First-principles data

Ni3AuSn2Sb (nickel gold tin antimonide) [Cm] ((001) biaxial strain, ε∥ = +3%, ε⊥ = 0) was studied in DFT-PBEsol, where its calculated band-gap energy equals 0.00 eV.
Within hybrid DFT (HSE06), Sn5SSe3Te [I4mm] is found to have a calculated band-gap energy of 0.20 eV.
Within LDA (VWN), rutile tin dioxide [P42/mnm] is found to have a calculated band-gap energy of 0.95 eV. In the lab, it shows a band gap of 3.6 eV (tetragonal).
Au2CoGeS4 [Pmn21] (spins ferromagnetic) was studied in hybrid DFT (HSE06), where its calculated band-gap energy equals 1.35 eV.
AgPbOBr [P4/nmm] was studied in r2SCAN+rVV10, where its calculated band-gap energy equals 0.68 eV.
Within TM, the Ir-Ru compound IrRu5 [Cmmm] ((001) biaxial strain, ε∥ = -3%, ε⊥ = 0) is found to have a calculated band-gap energy of 0.00 eV.
Within hybrid DFT (HSE06), Li2MgCl2Br2 [Cmmm] is found to have a calculated band-gap energy of 6.30 eV.
the Ag-Cu-Co-Sn compound AgCuCoSn [Pmmm] was studied in optB88-vdW, where its calculated band-gap energy equals 0.00 eV.
WS3 [Pm-3m] (+1% uniaxial strain along [111]) was studied in DFT (LDA), where its calculated band-gap energy equals 0.00 eV.
NaRb2Ag3BiSb [R3m] was studied in DD-RSH-CAM, where its calculated band-gap energy equals 1.45 eV.
Within DFT-PBEsol, Mg3HgZn4Te8 [P3m1] is found to have a calculated band-gap energy of 0.59 eV.
Within DFT-PBEsol, HgGa4As4Se [R3m] ([1-100] axis strained uniaxially by +2.4%) is found to have a calculated band-gap energy of 0.00 eV.
Within rev-vdW-DF2, ordered NiSe1.5S0.5 [C2/m] ((010) biaxial strain, ε∥ = +1.5%, ε⊥ = 0) is found to have a calculated band-gap energy of 0.00 eV.
the Ca-Pd-Cu-Ag compound Ca8Pd6CuAg [Fmm2] was studied in DFT-PBEsol, where its calculated band-gap energy equals 0.00 eV.
Within DFT (r2SCAN), Ba3CdO4 [Amm2] is found to have a calculated band-gap energy of 0.58 eV.
Within rVV10, silver(II) fluoride [Cmce] ((010) biaxial strain, ε = +0.5%) is found to have a calculated band-gap energy of 0.00 eV. When unstrained AgF2 (alpha-AgF2, Pbca) is measured, the band gap is 2.2 eV (ceramic, spectroscopic ellipsometry).
the Pt-Fe compound PtFe5 [C2/m] (FM spin arrangement) was studied in DFT (r2SCAN), where its calculated band-gap energy equals 0.00 eV.
Within HSE12s, the Sr-Cu-Sn compound SrCu4Sn2 [I4/mcm] ((001) biaxial strain, ε = +2.4%) is found to have a calculated band-gap energy of 0.00 eV.
Within hybrid DFT (HSE06), ZrAuSb [Pnma] is found to have a calculated band-gap energy of 0.00 eV.
Within hybrid DFT (HSE06), In5GaAs3Sb3 [P3m1] is found to have a calculated band-gap energy of 0.00 eV.
Within DFT (r2SCAN), ordered AlP0.5As0.5 [P3m1] is found to have a calculated band-gap energy of 1.98 eV.
Al4InGaP4As2 [Cm] ([001] axis strained uniaxially by +1.5%) was studied in DFT (r2SCAN), where its calculated band-gap energy equals 1.73 eV.
Within M05-2X, ordered In0.75Al0.25P0.75As0.25 [P3m1] is found to have a calculated band-gap energy of 3.43 eV.
C3H9Br2IO [C2/c] was studied in hybrid DFT (HSE06) (remark: doubtful: the k-points may have missed a band edge, or a crossing of bands), where its calculated band-gap energy equals 3.60 eV.
Within PBEsol+DMFT, FeBr2 [C2/m] (remark: not the ground state) is found to have a calculated band-gap energy of 3.54 eV.
ordered GaP0.5Sb0.5 [Pmc21] was studied in hybrid DFT (HSE06), where its calculated band-gap energy equals 0.86 eV.
Within DFT (r2SCAN), the Mn-Al compound Mn3Al4 [I4/mmm] is found to have a calculated band-gap energy of 0.00 eV.
Sn3SiC [Ima2] (under 4 GPa) was studied in DFT (LDA), where its calculated band-gap energy equals 0.00 eV.
C4Te6 [P21/c] was studied in MGGAC, where its calculated band-gap energy equals 0.74 eV.
Within DFT (r2SCAN), Ga2AlN3 (gallium aluminum nitride) [P3m1] is found to have a calculated band-gap energy of 2.89 eV. When Ga2AlN3 (alloy, P63mc) is measured, the band gap is 4.09 eV (film, photoluminescence peak).
the Nb-Cr-Mo compound NbCr5Mo6 [Immm] was studied in hybrid DFT (HSE06), where its calculated band-gap energy equals 0.00 eV.
the Ta-Co-Al compound TaCo2Al5 [I4/mmm] (under 6 GPa) was studied in TM, where its calculated band-gap energy equals 0.00 eV.